DFT results

Task: estimate the DFT-HSE06 result for β-LiGaO$_2$.
Answer: C$_{33}$ 162 GPa, C$_{44}$ 54.4 GPa and C$_{66}$ 55.6 GPa

Q: What does DFT-PBE give for B2 LaAg?
A: The bulk elastic modulus is 51 GPa.
Experimentally, it has a bulk modulus of 48.9 GPa (270 K, from measured elastic constants).

Task: estimate the DFT (LDA) result for ErPdBi in F-43m.
Answer: bulk elastic modulus 101 GPa

Q: What does vdW-DF-cx give for pyrite-type PtSb$_2$ in No. 205?
A: The mean atomic volume is 23 A^3/atom.
Measurements on it find a volume of 22.28 Å³/atom (diffraction).

Q: What does r2SCAN0 give for Ba$_6$Al$_4$(B$_6$O$_{13}$)(B$_6$O$_{14}$)(BO$_3$)$_2$ in No. 2?
A: The unit cell dimension a is 6.992 Å, the unit cell dimension b is 13.873 Å, the lattice parameter c is 14.688 Å, the interaxial angle alpha is 86.71 °, the β is 88.99 ° and the angle between the a and b axes is 83.50 °.

Task: estimate the DFT-r2SCAN result for chalcopyrite MgSiP$_2$.
Answer: unit cell dimension a 5.721 Å and lattice parameter c 10.195 Å
When it is measured, a = 5.72, c = 10.11 Å.

Q: What does HSEsol give for TlGaTe$_2$ in No. 140?
A: The Debye characteristic temperature is 161 K.
As measured, it has a Debye temperature of 155 K (TlSe type).

Task: estimate the DFT-HSE06 result for GdFeO3 in #62 (at the r2SCAN-D3 optimized geometry) (remark: on the structure from r²SCAN+D3, of the electrons alone, at long wavelengths).
Answer: refractive index 2.26 and refractive index anisotropy (Δn) 0.0400